Within PBE+D3(BJ), HfReSe4 (space group P2/m) is found to have an avg. NN distance at the Re site (6 neighbors) of 2.555 Å. In5GaSbPAs4 (space group Pm) was studied in PET-OMat-S (machine-learned potential), where its mean atomic volume equals 29.2 Å^3/atom. Mo3Pt (space group Pm-3m) was studied in GGA-PBEsol (remark: without LO-TO splitting), where its ω_max(Γ) equals 235 cm^-1. Within GGA-PBE, Ag2PbTiO4 (space group I-4m2) is found to have an electronic density of states near the Fermi level (within about 0.2 eV) of 0.242 states/eV per atom, a DOS spin polarization near EF of 62.55 % and a maximum spin magnetic moment on a single atom of 0.158 μB. Cd2AsCl (space group P-6m2) was studied in revTPSS (remark: doubtful: it includes the strain energy of another functional's geometry), where its formation energy equals -0.23 eV per atom. MgNiGa4 (space group I4/mcm) was studied in GGA-PBE, where its magnetization M equals 0.00 Bohr magnetons per atom. Within LDA+SOC, Fe (iron) (space group Fm-3m) (remark: doubtful) is found to have a computed band gap Eg of 0.00 eV. In the lab, Fe (Im-3m) shows a band gap of 0 eV (a metal, no gap). Within PBEsol+D3(BJ), wurtzite gallium(III) arsenide is found to have a C13 of 30.53 GPa, a C33 of 156.5 GPa, a C44 of 33.91 GPa, a Poisson's ratio from the Hill-averaged bulk and shear moduli of 0.253, a Vickers hardness (empirical model) of 6.366 GPa and a polycrystalline longitudinal sound velocity of 4.883 km s⁻¹. As measured, GaAs (F-43m) has a Poisson's ratio of 0.24, a Knoop hardness of 750 kgf/mm², or 7.35 GPa (300 K) and a longitudinal speed of sound of 5.24 km/s. Within GGA-PBE, a 2D form of ordered In0.5Ga0.5S0.5Se0.5 is found to have an a-axis lattice constant of 3.864 Å, an average nearest-neighbor distance of 2.525 Å and an out-of-plane distance between the outermost atoms of 5.020 Å. ordered In0.5Ga0.5AlO3 (space group Pm) was studied in GGA-PBEsol, where its computed band gap Eg equals 1.94 eV. Within SevenNet-l3i5 (machine-learned potential), ZrCo6Ge3Si3 (space group P-6m2) (+2% biaxial strain in the (0001) plane, other dimensions held) is found to have a strain energy per atom of 11.79 meV/atom and a half-trace of the in-plane stress tensor (compression negative) of 7.090 GPa. CSiO4 (space group Cmmm) was studied in GGA-PBEsol, where its mean atomic volume equals 7.4 Å^3/atom. Ca6ZrO8 (space group Fm-3m) was studied in GGA-PBEsol, where its a-axis lattice constant equals 9.502 Å, its volumetric mass density equals 3.559 g cm⁻³ and its average nearest-neighbor distance equals 2.251 Å. Within WC, Co4Pd3Ni (space group Amm2) (-3% biaxial strain parallel to (001)) is found to have a magnetization M of 1.09 Bohr magnetons per atom. TiMo3CN3 (space group P3m1) (-0.8% biaxial strain parallel to (0001)) was studied in vdW-DF-cx, where its mean atomic volume equals 9.8 Å^3/atom. Within SevenNet-0 (machine-learned potential), Pb2ZrSnO6 (space group Pmm2) (under uniaxial strain of +0.75% in the [100] direction) is found to have a mean atomic volume of 14.8 Å^3/atom. KScO2 (space group R-3m) was studied in DFT-LDA, where its a-axis lattice constant equals 3.169 Å, its c-axis lattice parameter equals 17.94 Å, its volumetric mass density equals 3.704 g cm⁻³ and its average nearest-neighbor distance equals 2.254 Å. As measured, it has a = 3.22, c = 18.3 Å (α-NaFeO2 type, powder) and a density of 3.46 g/cm³ (α-NaFeO2 type, powder). Within r²SCAN, Y2Sc2InGa2N7 (space group Imm2) (+1% biaxial strain in the (010) plane) is found to have a distance from In to its farthest first-shell neighbor of 2.414 Å and a strain along the (010) plane normal of -0.771 %. YFe2 (space group P63/mmc) was studied in LAK, where its electronic density of states near the Fermi level (within about 0.4 eV) equals 0.664 states/eV per atom, its DOS spin polarization near EF equals -50.03 % and its maximum spin magnetic moment on a single atom equals 2.502 μB. As measured, YFe2 (MgCu2 type, Fd-3m) has an ordered moment of 1.77 μB (for Fe). Within r2SCAN+rVV10, Pb2TiZrO6 (space group Fm-3m) is found to have a formation energy of -2.66 eV per atom. Within HSE06@PBE, GeBi4Te7 (space group P-3m1) (-1% biaxial strain parallel to (0001)) is found to have a computed band gap Eg of 0.72 eV. When unstrained GeBi4Te7 (P-3m1) is measured, the band gap is 0.21 eV (electrical resistivity). Within GGA-PBE, Co3NiSb6As6 (space group R-3) is found to have an a-axis lattice constant of 12.31 Å and a c-axis lattice parameter of 7.618 Å. Zn6TeSe5 (space group R32) was studied in GGA-PBEsol (remark: doubtful: it includes the strain energy of another functional's geometry), where its formation energy equals -0.33 eV per atom. Within GGA-PBE, BaZn4Si3 (space group P4/mmm) is found to have a volumetric mass density of 5.186 g cm⁻³, an average nearest-neighbor distance of 2.651 Å, an a-axis lattice constant of 4.473 Å, a c-axis lattice parameter of 7.733 Å and an avg. NN distance at the Zn site (11 neighbors) of 2.952 Å. Within GGA-PBE, RhSn (space group P63/mmc) is found to have a mean atomic volume of 20.2 Å^3/atom. In the lab, RhSn (P213) shows a volume of 16.90 Å³/atom (diffraction). Ti2TaW3 (space group P3m1) (+1.6% biaxial strain parallel to (0001)) was studied in PET-OMat-S (machine-learned potential), where its strain energy per atom equals 6.256 meV/atom and its half-trace of the in-plane stress tensor (compression negative) equals 3.741 GPa. Within optB88-vdW, L12 MnPt3 (nonmagnetic calculation) is found to have an electronic density of states near the Fermi level (within about 0.4 eV) of 2.017 states/eV per atom and an energy referenced to the solution from a ferromagnetic initial guess of 1347 meV per Mn atom. YCuAs2 (space group P4/nmm) was studied in GGA-PBEsol, where its electronic density of states near the Fermi level (within about 0.2 eV) equals 0.258 states/eV per atom. A 2D form of CoCl2 (cobalt(II) chloride) (under an in-plane biaxial strain of +1.2%) was studied in DFT-LDA, where its E_vac − EF equals 5.95 eV. TaWMo2Ge4Si4 (space group Imm2) (external pressure of 10 GPa) was studied in GGA-PBE, where its distance from Ge to its farthest first-shell neighbor equals 2.719 Å and its volume change equals -4.878 %. ordered In0.5Al0.5N (space group R-3m) was studied in GGA-PBEsol, where its static relative permittivity equals 28.7. Within HSE06@PBE, ordered CsHgSbSe0.5S2.5 (space group Cm) is found to have a computed Eg (direct) of 2.099 eV.